When orthorhombic CaPt2In (Cmc21) is calculated with DFT (r2SCAN), the density is 11.13 g/cm³, the energy above competing phases is 109 meV/atom, the cohesive energy is 4.75 eV/atom and the states at Fermi level is 0.35 per eV per atom. When AgInTe2 (Ibam) is calculated with r2SCAN+rVV10, the bulk modulus is 24 GPa. In the lab, AgInTe2 (chalcopyrite, I-42d) shows a bulk modulus of 29.6 GPa. When monoclinic CsMn3Te4 (P2) is calculated with DFT (PBE), the volume is 38 Å³ per atom. When trigonal GeI (P-3m1) is calculated with r2SCAN+rVV10, the density is 4.93 g/cm³, the energy above competing phases is 68 meV/atom, the cohesive energy is 2.92 eV/atom and the states at Fermi level is 0.04 per eV per atom. When rhombohedral RbNiCrCl6 (R3) is calculated with r2SCAN+rVV10, the largest atomic moment is 2.81 μB, the magnetisation is 0.28 T and the lead of parallel spins over the best other order is 7 meV per magnetic atom. We ran PET-OMat on tetragonal GdRh2GeSi (I4mm) (temperature: 1200) and found that its mean linear thermal expansion from 300 K to 1200 K in dynamics under a universal potential is 11.8 10⁻⁶/K and its largest less least expansion among the cell's axes, from 300 K to 1200 K, in dynamics under a universal potential is 9.2 10⁻⁶/K. We ran DFT (r2SCAN) on Co2BeGe2 (Pnma) and found that its computed band gap is 0.0 eV. When triclinic Na3Cr4O12 (P1) is calculated with r2SCAN+U, the net moment is 0.0 μB per atom. We ran r2SCAN+rVV10 on rutile-type VF2 and found that its volume is 12 Å³ per atom. As measured, VF2 (P42/mnm) has a volume of 12.44 Å³/atom (diffraction). When orthorhombic FePd (Cmmm) is calculated with DFT (r2SCAN), the energy of formation is -0.1 eV per atom. When monoclinic K2CoBr4 (P21/m) is calculated with r2SCAN+U (remark: the magnetic order is undecided), the largest atomic moment is 2.60 μB, the magnetisation is 0.00 T and the lead of parallel spins over the best other order is 0.0 meV per magnetic atom. We ran r2SCAN+rVV10 on trigonal Pb3TeI4 (P-3m1) and found that its net moment is 0.0 μB per atom.